| Crystal | Symmetry | Method | Volume [Å³ per atom] | experiment |
|---|---|---|---|---|
| Ge$_{4}$Se$_{3}$S | P6$_{3}$mc | r2SCAN+rVV10 | 23.1 | - |
| Ba18Y11IrMo6O54 | P-1 | r2SCAN | 15.2 | - |
| Hf$_{2}$In$_{2}$N | P-3m1 | r2SCAN | 18.5 | - |
| TaZnMgLaO₆ | P4₂/n | r2SCAN | 11.8 | - |
| PdSbO4 | P21/c | r2SCAN | 11.7 | - |
| ThAgAsO | P4/mmm | r2SCAN | 18.6 | - |
| CuCo$_{5}$Au$_{6}$O$_{12}$ | P-31m | r2SCAN+U | 11.1 | - |
| Sr$_{3}$PtBi$_{2}$ | Pnma | r2SCAN+rVV10 | 32.8 | - |
| ThTaN3 | R-3c | r2SCAN | 13.1 | - |
| Na$_{2}$ZnSi$_{5}$ | I-42d | r2SCAN+rVV10 | 18.8 | - |
| Ca3Cr2O8 | R-3c | r2SCAN | 13.1 | - |
| HgBe$_{2}$Te$_{3}$ | Imm2 | r2SCAN+rVV10 | 25.9 | - |
| LaZr$_{5}$N$_{8}$ | P2$_{1}$/m | r2SCAN | 12.7 | - |
| CoTe$_{3}$ | Pnnm | r2SCAN+rVV10 | 24.1 | - |
| AlSF | P-6m2 | r2SCAN | 16.8 | - |
| low-temperature 4H-SrMnO$_{3}$ | - | r2SCAN+U | 11.7 | SrMnO3 (P63/mmc): volume = 11.64 Å³/atom (diffraction) |
| Mg24Zn4CrV3O32 | I4/mmm | r2SCANh | 9.4 | - |
| thortveitite-type Mg$_{2}$As$_{2}$O$_{7}$ | C2/m | HSE06 | 11.8 | volume = 11.77 Å³/atom (diffraction) |
| Cs$_{2}$TaVN$_{4}$ | I-4 | r2SCAN+rVV10 | 19.5 | - |
| HgZn$_{4}$BeTe$_{6}$ | C222 | r2SCAN+rVV10 | 28.0 | - |
| rock-salt TaC | Fm-3m | LDA | 10.8 | volume = 11.04 Å³/atom (diffraction) |
| Pt4Ag4Ga | C2/m | revTPSS | 16.2 | - |
| LaAcO$_{2}$Te | Cmcm | HSE06 | 23.4 | - |
| GaSi$_{3}$C$_{3}$N | Pmm2 | r2SCAN | 10.5 | - |